Simulation summary

| compound | symmetry | measured | method | remark | result |
|---|---|---|---|---|---|
| RbGaSe2 | C2/c, monoclinic | - | r2SCAN+rVV10 | - | calculated least direct gap 2.93 eV |
| Mo7Se20 | P3 | - | r2SCAN+rVV10 | - | static permittivity that screens a point charge 9.2 |
| ScAlTeS2 | P-3m1, trigonal | - | HSE06+D3 | - | calculated least direct gap 3.06 eV; calculated band gap with spin-orbit coupling 2.50 eV; density 3.65 g/cm³; energy above competing phases 86 meV/atom |
| KU2Pt4 | Immm, orthorhombic | - | DFT (r2SCAN) | - | bulk modulus 96 GPa |
| PtAg2 | Cmcm, orthorhombic | - | r2SCAN+rVV10 | - | bulk modulus 158 GPa |
| cubic GaMo4S8 | - | volume = 17.77 Å³/atom (diffraction) | DFT (r2SCAN) | - | volume 18.1 Å³/atom |
| TcB6O12 | P-1 | - | r2SCAN+rVV10 | - | energy of formation -2.23 eV/atom |
| ZrReN3(130) surface | Cmcm, orthorhombic | - | DFT (r2SCAN) | - | work function 3.37 eV |
| Sc3GeSe2(103) surface | Immm, orthorhombic | - | DFT (r2SCAN) | - | surface energy 0.68 J/m2 |
| Gd2Ir3Si | R-3m, rhombohedral | - | DFT (r2SCAN) | - | density 14.50 g/cm³; energy above competing phases 25 meV/atom; cohesive energy 6.64 eV/atom; states at Fermi level 0.52 per eV per atom |
| Si2O(BO3)2 | P321, trigonal | - | DFT (r2SCAN) | - | calculated band gap 6.60 eV |
| Y3O4I | P4/mmm | - | DFT (r2SCAN) | - | energy of formation -3.42 eV/atom |
| B13C3N12 | P-3m1, trigonal | - | hybrid DFT (HSE06) | - | calculated least direct gap 2.22 eV |
| In2Mo5O10 | P-1 | - | DFT (r2SCAN) | - | volume 14.3 Å³/atom |
| RbSc10O3 | R3m, rhombohedral | - | DFT (r2SCAN) | the magnetic order is undecided | net moment 0.20 μB/atom |
| Sb2Se3 (antimony triselenide) | P2_1/c, monoclinic | Sb2Se3 (Pnma): volume = 27.09 Å³/atom (diffraction) | r2SCAN+D4 | - | volume 29.2 Å³/atom |